Simulation summary

## Cu$_2$ZnGeTe$_3$Se (P1)
hybrid DFT (HSE06) results
V/N: 26.1 A^3/atom

## Lu$_2$IrNi$_3$ intermetallic (R$\bar{3}$m)
vdW-DF-cx results
V/N: 15.0 A^3/atom

## Ca$_2$AuSb (calcium gold antimonide) (Fm$\bar{3}$m)
optB86b-vdW results
V/N: 25.8 A^3/atom

## Lu$_3$AuO$_6$ (lutetium gold oxide) (P$\bar{1}$)
DFT (r2SCAN) results
V/N: 12.9 A^3/atom

## La$_2$PtSi$_3$ (lanthanum platinum silicide) (Imm2)
HISS results
V/N: 21.5 A^3/atom

## Au$_2$GeSSe$_2$ (Cmc2$_1$)
LC-ωPBE results
remark: doubtful: it relaxed to a cell whose proportions differ from the given one's by over 8%
V/N: 28.7 A^3/atom

## sodium peroxide (P$\bar{6}$m2)
r²SCAN+D3(BJ)-ATM results
V/N: 12.3 A^3/atom
experimental value: NaO (P-62m): volume = 12.40 Å³/atom (diffraction)

## KAgTe (potassium silver telluride) (P6$_3$/mmc)
SevenNet-l3i5 (machine-learned potential) results
V/N: 33.2 A^3/atom

## Zr2ZnGe (P4/mmm)
MACE-MPA-0 (machine-learned potential) results
V/N: 18.6 A^3/atom

## Tl$_2$ZrF$_6$ (thallium zirconium fluoride) (P$\bar{3}$m1), +2% biaxial strain in the (0001) plane
SevenNet-l3i5 (machine-learned potential) results
V/N: 19.8 A^3/atom

## MgZn$_4$S$_3$Se$_2$ (R3m), +3.6% uniaxial strain along [1-100]
DFT (r2SCAN) results
V/N: 21.8 A^3/atom

## W$_4$Rh intermetallic (I4/m)
r²SCAN+SOC results
V/N: 15.6 A^3/atom